Computed values

Crystal; Space group; Case; lab value; Theory; Result
Al8Se7S; Pm; -; -; PET-OMAD-S+D3(BJ) (machine-learned potential); V/N 22.9 Å3/atom
InGaS3; Cm; -; InGaS3 (P61): band gap = 2.73 eV (imaging spectroscopic ellipsometry); PBE; calculated lowest direct bandgap 1.318 eV
Ag6SnBi; Pmm2; -; -; PET-MAD-S 1.6 (machine-learned potential); bulk elastic modulus 84 GPa
Ta2Nb2Si3Ge; Pm; under biaxial strain of -0.75% in the (001) plane; -; WC; density of electronic states g(E) within roughly 0.2 eV on either side of the Fermi level 0.383 states/eV per atom